| formula | space group | system | lab value | theory | remark | result |
|---|---|---|---|---|---|---|
| In2CuAsSe2 | I-4m2, no. 119 | (001) biaxial strain, ε = +3% | - | DFT-r2SCAN | - | length of lattice vector a 4.338 angstrom; lattice parameter c 16.84 angstrom; mass density 5.515 g/cm^3; average distance from each atom to its closest neighbor 2.551 angstrom; shortest center-to-vertex distance in the In coordination polyhedron 2.640 angstrom; d_max from In to its first coordination shell 2.659 angstrom |
| InGa3N4 | P-4m2 | +0.75% uniaxial strain along [100] | - | GFN1-xTB (tight binding) | - | E(ε) − E(0) 0.316 meV per atom; uniaxial normal stress (compression negative) 0.933 GPa |
| Nb2InC (niobium indium carbide) | R-3m, no. 166 | in the unit cell of Zr2InC | - | DFT-PBEsol | - | mean density of states in a window of roughly ±0.2 eV centred on E_F 0.663 states/eV per atom; average Fermi velocity 3.551 10⁵ m/s; direction-averaged ω_p 4.124 eV; in-plane Drude plasma frequency 4.009 eV; ω_p ∥ c 4.345 eV; ρ_0λ averaged over transport directions 14.44 10⁻¹⁶ Ω m² |
| ZnAgMgSr | R3m, no. 160 | - | - | MACE-MPA-0 (machine-learned potential) | - | elastic tensor component C44 14.24 GPa; isotropic Poisson ratio (VRH) 0.261; polycrystalline longitudinal sound velocity 3.299 km s⁻¹; shear sound speed (polycrystalline) 1.876 km s⁻¹; Debye temperature Θ_D from the average sound velocity 208.0 K |
| AgCuTi4 | P4/mmm, no. 123 | in the unit cell of Ti4AuAg | - | DFT-PBEsol | - | mean density of states in a window of roughly ±0.2 eV centred on E_F 0.676 states/eV per atom; direction-averaged ω_p 2.997 eV; in-plane Drude plasma frequency 3.033 eV; ω_p ∥ c 2.924 eV; ρ_0λ averaged over transport directions 17.55 10⁻¹⁶ Ω m²; resistivity–mean free path product in the basal plane 16.21 10⁻¹⁶ Ω m² |
| GaMn2Cr | Fm-3m, no. 225 | - | - | AM05 | doubtful | mean density of states in a window of roughly ±0.2 eV centred on E_F 0.801 states/eV per atom; average Fermi velocity 2.246 10⁵ m/s; spin polarization near the Fermi level -69.20 %; highest spin magnetic moment among all atomic sites 0.893 Bohr magnetons |
| rhombohedral BaBiO3 | R-3 | +1.5% biaxial strain in the (11-20) plane | unstrained BaBiO3 (R-3): volume = 16.58 Å³/atom (diffraction) | DFT (LDA) | - | V/N 16.4 Å^3/atom |
| SnCo2Mn | Fm-3m, no. 225 | uniaxially strained by +3% along [110], zero transverse strain | unstrained SnCo2Mn (L2_1, Fm-3m): ordered moment = 4 μB (for Mn) | r²SCAN+rVV10 | - | mean density of states in a window of roughly ±0.2 eV centred on E_F 0.488 states/eV per atom; average Fermi velocity 4.474 10⁵ m/s; spin polarization near the Fermi level 5.87 %; highest spin magnetic moment among all atomic sites 3.494 Bohr magnetons; E(ε) − E(0) 11.06 meV per atom; uniaxial normal stress (compression negative) 8.750 GPa |
| IrGd | P63/mmc, no. 194 | - | - | LDA+U+SOC | - | magnetic moment per atom 3.53 Bohr magnetons per atom |
| NiTi2 | I4/mmm, no. 139 | (001) biaxial strain, ε = -1.2% | - | WC | - | mean density of states in a window of roughly ±0.2 eV centred on E_F 0.815 states/eV per atom; average Fermi velocity 3.209 10⁵ m/s |
| Ga5InBSb7 | R3m, no. 160 | - | - | SG4 | - | V/N 27.7 Å^3/atom |
| CuAu2In4 | R-3m | - | - | DFT-PBEsol | - | frequency of the lowest Γ-point optical mode (negative values denote imaginary frequencies) 50.02 cm⁻¹ |